Simulation summary

rutile GeO2 (P42/mnm) by PBE+D3 => volume 9.8 Å^3/atom; vs experiment: volume = 9.26 Å³/atom (diffraction)
body-centered cubic Ni by r2SCAN+rVV10 => average DOS within approximately ±0.2 eV of the Fermi level 1.109 states/eV per atom, mean Fermi velocity ⟨v$_F$⟩ 3.862 10⁵ m/s, spin polarisation of the electronic states near the Fermi level -71.90 %, largest atomic spin magnetic moment 0.676 μ_B; vs experiment: Ni (fcc, Fm-3m): ordered moment = 0.6 μB (for Ni, 0 K, neutron diffraction)
hexagonal perovskite LaBa$_3$Ru$_2$O$_9$ by DFT-PBE => volume 15.6 Å^3/atom
ordered NbAs$_{0.5}$P$_{0.5}$ (Imm2) by DFT-PBE => unit-cell parameter a 3.385 Å, unit-cell parameter b 3.433 Å, unit-cell parameter c 11.60 Å, ρ 7.186 g/cc, average nearest-neighbor distance 2.567 Å, smallest first-neighbour distance of niobium 2.540 Å